First-principles data

compound & symmetry & functional & result & lab value \\
\hline
monoclinic MoO$_{2}$Br$_{2}$ & Cc, #9 & HSE06 hybrid DFT & calculated smallest direct band-gap energy E$_{g}$,dir 1.88 eV & - \\
MgHSCl & Pmn21 & HSE06 hybrid DFT & calculated smallest direct band-gap energy E$_{g}$,dir 4.91 eV & - \\
SrNb2O6 & Pbcn & HSE06 hybrid DFT & calculated smallest direct band-gap energy E$_{g}$,dir 5.32 eV & SrNb2O6 (P21/c): band gap 4.18 eV (powder, UV-vis diffuse reflectance absorption edge) \\
RbAgHfTe3 & Cmcm & HSE06 hybrid DFT & calculated smallest direct band-gap energy E$_{g}$,dir 0.37 eV & - \\
RbNa(BF4)2 & P-3 & HSE06 hybrid DFT & calculated smallest direct band-gap energy E$_{g}$,dir 10.25 eV & - \\
monoclinic Ca(OH)F & P2$_{1}$/m, #11 & PBE0 & calculated smallest direct band-gap energy E$_{g}$,dir 7.34 eV; ρ 2.74 g/cm3 & - \\
rock-salt YN & - & HSE06 hybrid DFT & calculated smallest direct band-gap energy E$_{g}$,dir 1.54 eV; ρ 5.87 g/cm3; E$_{hull}$ (compound itself excluded from the hull) -1806 meV per atom & smallest direct gap 1.45 eV (powder, optical absorption edge), density 5.87 g/cm³ (cubic) \\
spinel MgSc$_{2}$Se$_{4}$ & - & HSE06 hybrid DFT & calculated smallest direct band-gap energy E$_{g}$,dir 2.02 eV & optical gap 2.3 eV (a weak edge, below a stronger one near 2.8 eV, at 295 K, from a Tauc plot of absorption, on a powder) \\
tetragonal Tl$_{2}$TeBr$_{6}$ & P4/mnc, #128 & HSE06 hybrid DFT & calculated smallest direct band-gap energy E$_{g}$,dir 2.84 eV & optical gap 2.06 eV (optical) \\
cubic Cs$_{2}$LiScCl$_{6}$ & Fm$\bar{3}$m, #225 & HSE06 hybrid DFT & calculated smallest direct band-gap energy E$_{g}$,dir 5.38 eV & - \\
hexagonal LiF & P6$_{3}$/mmc, #194 & HSE06 hybrid DFT & calculated smallest direct band-gap energy E$_{g}$,dir 9.98 eV & LiF (Fm-3m): band gap 13.6 eV (direct) \\
monoclinic PbLu$_{2}$F$_{8}$ & C2/m, #12 & HSE06 hybrid DFT & calculated smallest direct band-gap energy E$_{g}$,dir 7.47 eV & - \\
triclinic NbP$_{2}$O$_{7}$ & P$\bar{1}$, #2 & r2SCAN meta-GGA & calculated smallest direct band-gap energy E$_{g}$,dir 0.73 eV & - \\
trigonal NaAgTiF$_{6}$ & P312, #149 & HSE06 hybrid DFT & calculated smallest direct band-gap energy E$_{g}$,dir 4.39 eV & - \\
Rb2MoO3(SeO3) & R3m & r2SCAN meta-GGA & calculated smallest direct band-gap energy E$_{g}$,dir 3.23 eV & - \\
monoclinic Mg$_{7}$H$_{12}$F$_{2}$ & C2/m, #12 & HSE06 hybrid DFT & calculated smallest direct band-gap energy E$_{g}$,dir 5.66 eV; ρ 1.66 g/cm3; E$_{hull}$ (compound itself excluded from the hull) 16 meV per atom & - \\